Computed values

DFT (r2SCAN) gives InAlB₂N₄ (Pm) (+1% biaxial strain in the (010) plane) a length of lattice vector a of 5.036 Å, a b-axis length of 2.746 Å, a lattice constant c of 6.180 Å, a crystal density of 4.365 g/cc, an average nearest-neighbour interatomic distance of 1.623 Å and a shortest B–neighbor distance in the first coordination shell of 1.468 Å.

HSEsol gives LaLuAl₂O₆ (I-42m) a calculated VBM–CBM gap of 5.32 eV.

PET-MAD-S 1.6 (machine-learned potential) gives Al₂PAs (P-4m2) (+1.5% shear strain between [001] and [110]) a strain energy per atom of 0.750 meV/atom and a τ of 0.798 GPa.

SevenNet-l3i5 (machine-learned potential) predicts that Be2C (Fm-3m) has a V/N of 6.8 Å³ per atom. Experiment gives Be2C (Fm-3m) a volume of 6.77 Å³/atom (diffraction).

DFT (PBEsol) predicts that ZrO2 (P42/nmc) (+2% uniaxial strain along [110], other dimensions held) has a strain energy per atom of 5.910 meV/atom and a σ_uniaxial (tensile > 0) of 8.940 GPa.

DFT-LDA predicts that Hf₂CN (R-3m) (+2% uniaxial strain along [0001]) has an average lateral strain of -0.455 %.

DFT (r2SCAN) predicts that MgCu₂S₂ (P-4m2) has a calculated E_g^dir of 0.543 eV.

MACE-MPA-0 (machine-learned potential) gives a sheet of MoS2 a lowest zone-center optical phonon frequency (negative if imaginary) of 253.9 1/cm.

DFT (PBEsol) predicts that Ru₂Rh₃Co₃ (P3m1) has a V/N of 12.5 Å³ per atom.

GFN1-xTB (tight binding) gives wurtzite InAs (P63mc) (-1% biaxial strain in the (0001) plane) a V/N of 27.8 Å³ per atom. Experiment gives unstrained InAs (F-43m) a volume of 27.79 Å³/atom (diffraction).

DFT (r2SCAN) gives Y₃CF₅ (P-62m) a length of lattice vector a of 6.542 Å, a lattice constant c of 3.503 Å, a crystal density of 4.780 g/cc, an average nearest-neighbour interatomic distance of 2.273 Å, a shortest Y–neighbor distance in the first coordination shell of 2.205 Å and a maximum distance from Y to its first-shell neighbors of 2.304 Å.

DFT (PBEsol) predicts that Cu₂ZnGeTe₄ (I-42m) (at 4 GPa) has a length of lattice vector a of 5.877 Å, a lattice constant c of 11.65 Å, a crystal density of 6.402 g/cc and an average nearest-neighbour interatomic distance of 2.511 Å. In experiments on Cu2ZnGeTe4 (I-42m) at ambient pressure, a = 5.954 Å (reported as stannite, Cu/Zn disorder likely, X-ray diffraction). In experiments on Cu2ZnGeTe4 (stannite, I-42m) at ambient pressure, the density is 6.067 g/cm³ (300 K, X-ray).